First-principles data

Task: estimate the DFT (r2SCAN) result for Ag4 Pd1 Y1 in No. 216.
Answer: bulk resistivity at room temperature 30 μΩ·cm

Task: estimate the RPA@r²SCAN result for Al1 Nb1 in No. 65.
Answer: enthalpy of formation -0.3 eV atom⁻¹

Task: estimate the MACE-MPA-0 (machine-learned potential) result for Cu2 Pd2 Sn1 in No. 107 (using the Au2Cu2Sn cell parameters) (remark: without LO-TO splitting).
Answer: ω_max(Γ) 141 1/cm

Q: What does PET-MAD-S 1.6+D3(BJ) (machine-learned potential) give for F3 K1 Sn1 in No. 11?
A: The bulk modulus B is 23 GPa.

Task: estimate the DFT (PBEsol) result for AgF in P63/mmc.
Answer: V/N 14 Å^3/atom
Experiment gives AgF (Fm-3m) a volume of 14.89 Å³/atom (diffraction).

Task: estimate the PET-OMAD-S (machine-learned potential) result for As2 Ga1 In1 in No. 65.
Answer: V/N 27 Å^3/atom

Task: estimate the PET-OMat-S (machine-learned potential) result for In4LiI5 in R-3m.
Answer: elastic tensor component C44 10.47 GPa, Poisson's ratio (Voigt–Reuss–Hill average) 0.335, longitudinal sound speed in the polycrystalline material 2.159 km/s, aggregate shear-wave velocity VS 1.077 km/s and elastic Debye temperature θD 105.1 K

Task: estimate the hybrid DFT (HSE06) result for Au1 Cu1 in No. 187.
Answer: density of states within about 0.2 eV of the Fermi energy 0.223 states/eV per atom and average vF 14.77 10⁵ m/s

Q: What does PET-MAD-S 1.6 (machine-learned potential) give for ZnSnAsSb in Cc?
A: The lowest optical phonon frequency at Γ (imaginary shown as negative) is 62.60 1/cm.

Task: estimate the DFT (r2SCAN) result for Al6 Co2 Ir1 Ti3 in No. 65.
Answer: V/N 14 Å^3/atom

Task: estimate the DFT (PBEsol) result for Al1 Ga3 N4 in No. 156 (+2.4% biaxial (0001) strain at constant perpendicular cell length).
Answer: strain energy 18.02 meV atom⁻¹ and mean in-plane stress σ∥ (positive = tensile) 10.38 GPa

Q: What does DFT (r2SCAN) give for B2 Ir2 Lu1 N1 in No. 139?
A: The calculated band gap is 0.0 eV.

Q: What does DFT (PBEsol) give for P2 Pb1 Zn1 in No. 122 (using the ZnSnP2 cell parameters)?
A: The average nearest-neighbour interatomic distance is 2.381 Å and the mean distance between the lead site and the 4 closest atoms is 2.571 Å.

Task: estimate the DFT (PBEsol) result for Ag2 S5 Sb2 Se1 in No. 8 (remark: doubtful: the cell and its end members may not have kept one structure).
Answer: mixing energy relative to AgSbSe3 and AgSbS3 in the Cmcm structure 0.535 meV atom⁻¹

Q: What does PET-OMat-S (machine-learned potential) give for Cu2 Na4 P1 Sb1 in No. 38?
A: The Hill shear modulus is 15.17 GPa, the Young's modulus (Voigt–Reuss–Hill average) is 38.73 GPa, the Poisson's ratio (Voigt–Reuss–Hill average) is 0.276, the longitudinal sound speed in the polycrystalline material is 3.774 km/s, the aggregate shear-wave velocity VS is 2.098 km/s and the elastic Debye temperature θD is 246.8 K.

Q: What does GFN1-xTB (tight binding) give for rhombohedral BN ((0001) biaxial strain, ε = -1%)?
A: The strain energy is 6.415 meV atom⁻¹ and the mean in-plane stress σ∥ (positive = tensile) is -11.35 GPa.

Task: estimate the DFT (PBEsol) result for Ag1 P2 Se2 Tl3 in No. 115.
Answer: bulk modulus B 52 GPa

Task: estimate the BEEF-vdW result for In3 Pb1 in No. 221.
Answer: bulk modulus B 31 GPa

Q: What does DFT (r2SCAN) give for Au1 Ir1 Se2 in No. 166?
A: The conduction-band effective mass is 0.30 m0.

Q: What does DFT (r2SCAN) give for Ga1 O2 S1 Y1 in No. 99?
A: The conduction-band effective mass is 0.27 m0.

Q: What does DFT (LDA) give for Cd1 Pb4 S1 Te4 in No. 160?
A: The calculated Eg^dir is 0.506 eV.

Q: What does rMS-RPBEl give for Li1 Ti3 in No. 123?
A: The enthalpy of formation is 0.2 eV atom⁻¹.

Task: estimate the hybrid DFT (HSE06) result for WMoSi2C4 in P3m1 (+2% uniaxial strain along [0001]).
Answer: calculated band gap 0.0 eV

Q: What does DFT (PBEsol) give for In1 Rb1 S4 Y2 in No. 187 (+2% biaxial (11-20) strain at constant perpendicular cell length)?
A: The static dielectric constant ε0 is 20.

Q: What does DFT (r2SCAN) give for Ga2Al3P3As2 in R3m?
A: The unit-cell edge length a is 3.925 Å, the c is 48.06 Å, the mass density is 3.598 g/cc, the average nearest-neighbour interatomic distance is 2.388 Å, the shortest P–X distance (X in the first shell) is 2.365 Å and the distance from phosphorus to the furthest atom in its first coordination sphere is 2.391 Å.

Task: estimate the PET-OMat-S (machine-learned potential) result for Ge1 Hf1 S2 in No. 166.
Answer: elastic tensor component C44 19.64 GPa and Poisson's ratio (Voigt–Reuss–Hill average) 0.271

Q: What does PET-OMAD-S (machine-learned potential) give for SrPtP in P63/mmc?
A: The bulk modulus B is 87 GPa.

Q: What does optB88-vdW give for CdLa3O in Pm-3m (remark: without LO-TO splitting)?
A: The ω_max(Γ) is 344 1/cm.

Q: What does DFT (PBEsol) give for Cu4 Pd1 Sn1 in No. 216 (remark: without LO-TO splitting)?
A: The ω_max(Γ) is 341 1/cm.

Q: What does PET-OMat-S (machine-learned potential) give for tetragonal ZnP2 ((001) biaxial strain, ε = +1%)?
A: The strain energy is 1.626 meV atom⁻¹ and the mean in-plane stress σ∥ (positive = tensile) is 1.280 GPa.

Q: What does DFT (PBEsol) give for Cu3 Ir2 Pt1 in No. 187 ((0001) biaxial strain, ε = +0.75%) (remark: without LO-TO splitting)?
A: The ω_max(Γ) is 243 1/cm.

Q: What does PET-OMat-S (machine-learned potential) give for Cr1 F6 Y1 in No. 225?
A: The longitudinal sound speed in the polycrystalline material is 6.712 km/s, the aggregate shear-wave velocity VS is 3.545 km/s and the elastic Debye temperature θD is 454.1 K.